[PET-OMat-S (machine-learned potential)] VFeP (F-43m) (remark: without LO-TO splitting): maximum zone-center phonon frequency (no LO-TO splitting) = 365 cm^-1
[PBEsol] Ti2NbRu3 (P4/mmm) (remark: without LO-TO splitting): maximum zone-center phonon frequency (no LO-TO splitting) = 325 cm^-1
[PBEsol] alpha-Pt2Si, shear strain of +2.25% between the [100] and [001] directions (remark: without LO-TO splitting): maximum zone-center phonon frequency (no LO-TO splitting) = 350 cm^-1
[PBEsol] CdAs2O6 (P-31m), 6 GPa (remark: without LO-TO splitting): maximum zone-center phonon frequency (no LO-TO splitting) = 747 cm^-1
[r²SCAN] HfZrCSi (P4/mmm) (remark: without LO-TO splitting): maximum zone-center phonon frequency (no LO-TO splitting) = 467 cm^-1
[vdW-DF] Au3Pb (Pm-3m) (remark: without LO-TO splitting): maximum zone-center phonon frequency (no LO-TO splitting) = 106 cm^-1
[PBEsol] zinc blende ZnS, -3% uniaxial deformation along [001] (remark: without LO-TO splitting): maximum zone-center phonon frequency (no LO-TO splitting) = 285 cm^-1 [measured: unstrained ZnS (F-43m): highest zone-centre phonon 277 cm⁻¹ (Raman scattering at room temperature)]
[PBE] Ru2GeHf (P4/mmm) (remark: without LO-TO splitting): maximum zone-center phonon frequency (no LO-TO splitting) = 227 cm^-1
[PBEsol] wurtzite CdSe (remark: without LO-TO splitting): maximum zone-center phonon frequency (no LO-TO splitting) = 185 cm^-1
[PET-OMat-S (machine-learned potential)] HfTiC2 (P4/mmm) (remark: without LO-TO splitting): maximum zone-center phonon frequency (no LO-TO splitting) = 632 cm^-1
[r²SCAN] TiRuCN (P3m1) (remark: without LO-TO splitting): maximum zone-center phonon frequency (no LO-TO splitting) = 746 cm^-1
[PET-OMAD-S (machine-learned potential)] Os (P63/mmc) (remark: without LO-TO splitting): maximum zone-center phonon frequency (no LO-TO splitting) = 225 cm^-1
[PET-OMAD-S (machine-learned potential)] ordered Mg0.5Cd0.5Te (P-4m2) (remark: without LO-TO splitting): maximum zone-center phonon frequency (no LO-TO splitting) = 252 cm^-1
[PBEsol] TiNbC (R3m) (remark: without LO-TO splitting): maximum zone-center phonon frequency (no LO-TO splitting) = 670 cm^-1
[PET-MAD-S 1.6 (machine-learned potential)] hexagonal diamond Si (remark: without LO-TO splitting): maximum zone-center phonon frequency (no LO-TO splitting) = 508 cm^-1 [measured: highest zone-centre phonon 516 cm⁻¹ (4-layer polytype, powder, Raman at room temperature)]
[PBE] antifluorite Mg2Sn (Fm-3m) (remark: without LO-TO splitting): maximum zone-center phonon frequency (no LO-TO splitting) = 210 cm^-1 [measured: highest zone-centre phonon 221 cm⁻¹ (antifluorite, ceramic, 300 K, Raman spectroscopy)]